Computed values

1. K2BaCd2Se4 in C2/m: B3LYP calculated direct band gap 2.547 eV
2. LuAgO2 in P6_3/mmc, hexagonal, [0001], [1-100] shear strain component = +3.38%: hybrid DFT (HSE06) calculated direct band gap 4.002 eV, E(ε) − E(0) 0.660 meV per atom, τ_shear 0.385 GPa
3. Sn3Ge2Si7 in P3m1, trigonal, biaxial ε_∥ = +1%, (11-20) plane: HISS+SOC calculated direct band gap 0.825 eV
4. PbCdSTe in R3m, rhombohedral: MS1 calculated direct band gap 0.753 eV
5. In2Ga4AlSb7 in R3m, rhombohedral: hybrid DFT (HSE06) calculated direct band gap 0.478 eV
6. Ga6AlPSb6 in Imm2, orthorhombic, biaxial ε_∥ = -2%, (001) plane: DFT (LDA) (remark: doubtful: the gap is so narrow that the bands may be crossed or inverted) calculated direct band gap 0.127 eV
7. KNaTa2O6 in Amm2, orthorhombic, biaxial ε_∥ = +1.5%, (001) plane: DFT (LDA) calculated direct band gap 2.217 eV
8. RbAuSe in Cmcm, orthorhombic, biaxial ε_∥ = -2%, (001) plane: DFT (r2SCAN) calculated direct band gap 2.424 eV
9. Ga4AlP5 in I-4m2, tetragonal, under an applied pressure of 6 GPa: hybrid DFT (HSE06) calculated direct band gap 2.180 eV, median optical transition energy E_med 5.627 eV
10. GaAl4As4Sb in Imm2: DFT (r2SCAN) calculated direct band gap 1.302 eV
11. CdZn5STe3Se2 in Pm, monoclinic: M08-HX calculated direct band gap 4.037 eV
12. TeSe in P1, triclinic, -0.5% uniaxial strain parallel to [100]: HSE06+D3 (remark: doubtful: the step to a band edge, which was taken from another method's bands, may not hold here) calculated direct band gap 1.547 eV [lab value: unstrained Se0.5Te0.5 (alloy, P3121): optical gap 0.75 eV (approximate, nominal composition, optical absorption)]
13. Ba2LiO2F in R-3m: DFT (r2SCAN) calculated direct band gap 3.914 eV
14. Li2AgF3 in P-3m1, trigonal: PBEsol0 calculated direct band gap 5.040 eV
15. BaNa2HfSe4 in I-42m, tetragonal: M06 calculated direct band gap 4.028 eV
16. C6H6O7 in P2_12_12_1, orthorhombic, under an applied pressure of 1 GPa: rVV10 calculated direct band gap 4.276 eV
17. SrCaSnPbTe4 in P2/m, monoclinic, +2% uniaxial strain parallel to [010]: DFT-PBEsol calculated direct band gap 1.097 eV
18. Li2TlAsS4 in I-42m, tetragonal, biaxial ε_∥ = +0.5%, (100) plane: hybrid DFT (HSE06) calculated direct band gap 2.522 eV, median optical transition energy E_med 6.782 eV, E(ε) − E(0) 0.102 meV per atom, mean biaxial stress (tension positive) 0.195 GPa
19. alpha-WSnO4, [001], [100] shear strain component = +4.5%: vdW-DF-C09 calculated direct band gap 1.584 eV [lab value: unstrained WSnO4 (β, P213): optical gap 2.91 eV (powder, microcubes)]
20. Ba2Cu2ZnO2S2 in I4/mmm, on the lattice of Sr2Cu2ZnO2S2: DFT (r2SCAN) calculated direct band gap 1.771 eV
21. Ge2SeTe, two-dimensional crystal: HSE12 calculated direct band gap 1.128 eV
22. C4S6 in P2_1/c, monoclinic, under an applied pressure of 1.5 GPa: HSE06+D3(BJ) calculated direct band gap 2.044 eV
23. C20H10N2 in P-1, triclinic, under an applied pressure of 4.5 GPa: DD-RSH-CAM calculated direct band gap 1.569 eV
24. NaTaO3 in Pm-3m, cubic, cell parameters taken from NaUO3: TASK calculated direct band gap 3.401 eV [lab value: unstrained NaTaO3 (perovskite, Pnma): band gap 4.0 eV (approximate)]
25. C2H3AgClN in P21/m, at 1.5 GPa: DSH calculated direct band gap 6.056 eV
26. ε-FeSi in P2_13, cubic, under an applied pressure of 8 GPa: PBE0 calculated direct band gap 1.959 eV [lab value: FeSi (P213) at ambient pressure: smallest direct gap 0.08 eV (single crystal, 4.2 K, infrared reflectivity and THz spectroscopy)]
27. RhSbS in Pmn2_1, orthorhombic: sX-LDA calculated direct band gap 1.299 eV
28. Nb2GeO6 in C2/c, monoclinic, cell parameters taken from Nb2SnO6: GW (G0W0 from HSE06) calculated direct band gap 3.554 eV
29. ZrSiC2 in P3m1, trigonal: DFT (r2SCAN) calculated direct band gap 0.610 eV
30. CsPbCO3F in P-6m2, hexagonal: GW (G0W0 from HSE06) calculated direct band gap 5.862 eV
31. In3GaSb4 in I-42m, tetragonal, -1% uniaxial strain parallel to [110]: hybrid DFT (HSE06) calculated direct band gap 0.308 eV
32. InGa3Al4P8 in R3m: hybrid DFT (HSE06) calculated direct band gap 2.351 eV